Calculations on scheelite-type SrMoO4 (I4_1/a) ((100) plane strained biaxially by +4.5%) with r2SCAN+rVV10 yield a volume of 15 Å³ per atom. Experiment gives unstrained SrMoO4 (I41/a) a volume of 14.55 Å³/atom (diffraction). Calculations on ordered Sr3Si0.5Ge0.5O (Imm2) with HSE06 yield a volume of 26 Å³ per atom. Calculations on alpha-SnO (P4/nmm) (uniaxially strained by -2% along [110]) with optB88-vdW yield a volume of 19 Å³ per atom. As measured, unstrained SnO (P4/nmm) has a volume of 18.13 Å³/atom (296 K, diffraction). With r2SCAN, we obtain for In3B2NAs4 (R3m) a volume of 20 Å³ per atom. With mBEEF, we obtain for LaRuSi3 (I4mm) a volume of 18 Å³ per atom. Calculations on YAlSi (P4/nmm) with rev-vdW-DF2 yield a volume of 19 Å³ per atom. When YAlSi (Cmcm) is measured, the volume is 19.57 Å³/atom (diffraction). Calculations on SrRhCoAs2 (I-4m2) with LDA yield a volume of 18 Å³ per atom. Calculations on ZrSe3 (P2_1/m) ((001) plane strained biaxially by -1.5%) with GFN1-xTB (tight binding) yield a volume of 22 Å³ per atom. When unstrained ZrSe3 (P21/m) is measured, the volume is 23.89 Å³/atom (diffraction). Calculations on W3Rh5 (Amm2) (at 3 GPa) with PET-OMat-S (machine-learned potential) yield a volume of 15 Å³ per atom. Calculations on Hg2Zn3Se4Te (R3m) (-1% biaxial strain in the (0001) plane) with SevenNet-l3i5+D3(BJ) (machine-learned potential) yield a volume of 26 Å³ per atom. Calculations on ZnAsS3 (C2/m) (+1% biaxial strain in the (001) plane) with PBEsol+D3(BJ) yield a volume of 19 Å³ per atom. Calculations on Cu2BiAlOSe3 (P1) with SevenNet-0 (machine-learned potential) yield a volume of 21 Å³ per atom. With WC, we obtain for HfScCu (I4mm) a volume of 18 Å³ per atom. Calculations on Ta9Sn2Pb (C2/m) (-1.2% biaxial strain in the (100) plane) with PET-OMAD-S (machine-learned potential) yield a volume of 18 Å³ per atom. Calculations on ordered TiPtSn0.5Si0.5 (P-4m2) with LDA yield a volume of 18 Å³ per atom. Calculations on SrCaMgAsP (Cmc2_1) with LDA yield a volume of 24 Å³ per atom. Calculations on HfPt2Se5Te (P3m1) ((0001) plane strained biaxially by -2.4%) with rVV10 yield a volume of 24 Å³ per atom. Calculations on SrAl2O4 (Pnma) with MACE-MPA-0 (machine-learned potential) yield a volume of 10 Å³ per atom. Measurements on SrAl2O4 (P21) find a volume of 13.71 Å³/atom (diffraction). Calculations on ZrTe2 (C2/m) with PBEsol yield a volume of 29 Å³ per atom. Calculations on Ta2W4Mo (R-3m) with r2SCAN+SOC yield a volume of 16 Å³ per atom. Calculations on In5P4As (I-4m2) with GFN1-xTB (tight binding) yield a volume of 27 Å³ per atom. Calculations on ordered Ga0.75Al0.25N (I-42m) (uniaxially strained by -4.5% along [001]) with r2SCAN yield a volume of 11 Å³ per atom. Calculations on PtAuAl2 (Fm-3m) with r2SCAN yield a volume of 15 Å³ per atom. Calculations on B2 CoHf (Pm-3m) with r2SCAN yield a volume of 16 Å³ per atom. Experimentally, it has a volume of 15.84 Å³/atom (diffraction).